L12 SnPd₃; r²SCAN; volume per atom 16.1 Å^3/atom; vs experiment: volume = 15.61 Å³/atom (diffraction)
Fe2SiO4 (space group Pnma); LAK; volume per atom 11.2 Å^3/atom; vs experiment: volume = 10.97 Å³/atom (293 K, diffraction)
hcp Mg (space group P6₃/mmc, No. 194); revPBE+D3; volume per atom 21.2 Å^3/atom; vs experiment: volume = 23.79 Å³/atom (diffraction)
hexagonal perovskite Ta₄Ba₅O₁₅; optB88-vdW; volume per atom 14.5 Å^3/atom; vs experiment: volume = 14.29 Å³/atom (298 K, diffraction)
orthorhombic PbCsBr₃; HSEsol; volume per atom 39.1 Å^3/atom; vs experiment: volume = 39.66 Å³/atom (293 K, diffraction)
lime (CaO); optB88-vdW; volume per atom 13.8 Å^3/atom; vs experiment: volume = 13.92 Å³/atom (298 K, diffraction)
spinel Cr₂CoO₄ (space group Fd3̄m, No. 227); rev-vdW-DF2; volume per atom 10.2 Å^3/atom; vs experiment: volume = 10.34 Å³/atom (diffraction)
cubic Laves phase LaAl2 (space group Fd-3m); r2SCAN+D4; volume per atom 22.2 Å^3/atom
cubic double perovskite WMgBa₂O₆; optB88-vdW; volume per atom 13.5 Å^3/atom; vs experiment: volume = 13.35 Å³/atom (diffraction)
goslarite (ZnSO₄·7H₂O); optB88-vdW; volume per atom 8.8 Å^3/atom
Hf₃Si₂ (space group P4/mbm, No. 127); AM05; volume per atom 17.5 Å^3/atom
FeAl2O4 (space group Fd-3m); revPBE; volume per atom 10.1 Å^3/atom; vs experiment: volume = 9.69 Å³/atom (diffraction)
SnMgSrSe₄ (space group Fdd2, No. 43); BLYP; volume per atom 32.0 Å^3/atom; vs experiment: volume = 28.47 Å³/atom (293 K, diffraction)
LuSi (space group Cmcm, No. 63); r²SCAN; volume per atom 19.8 Å^3/atom
Heusler GaVCo₂; HSE06+D3; volume per atom 11.4 Å^3/atom; vs experiment: volume = 12.08 Å³/atom (diffraction)
Sn₂SrSe₄ (space group Fdd2, No. 43); GGA-PBE; volume per atom 31.2 Å^3/atom; vs experiment: volume = 28.99 Å³/atom (293 K, diffraction)
Al₂Fe₃Si₄ (space group Cmcm, No. 63); r²SCAN; volume per atom 12.2 Å^3/atom; vs experiment: volume = 12.81 Å³/atom (293 K, diffraction)
ordoñezite (ZnSb₂O₆); revPBE+D3; volume per atom 11.6 Å^3/atom; vs experiment: volume = 11.19 Å³/atom (diffraction)
hexagonal TiB₂; HSE06+D3; volume per atom 8.1 Å^3/atom; vs experiment: volume = 8.55 Å³/atom (diffraction)
rock-salt KBr (space group Fm3̄m, No. 225); revPBE+D3; volume per atom 36.2 Å^3/atom; vs experiment: volume = 35.69 Å³/atom (diffraction)
zinc-blende GaAs (space group F-43m); revPBE; volume per atom 24.2 Å^3/atom; vs experiment: volume = 22.59 Å³/atom (diffraction)
AlB2-type MnB₂; LAK; volume per atom 8.2 Å^3/atom; vs experiment: volume = 7.93 Å³/atom (diffraction)
Cd₄P₂I₃ (space group Pbca, No. 61); LAK; volume per atom 31.2 Å^3/atom; vs experiment: volume = 28.83 Å³/atom (diffraction)
Ti₃Na₂O₇ (space group P2₁/m, No. 11); revPBE+D3; volume per atom 12.1 Å^3/atom; vs experiment: volume = 12.16 Å³/atom (diffraction)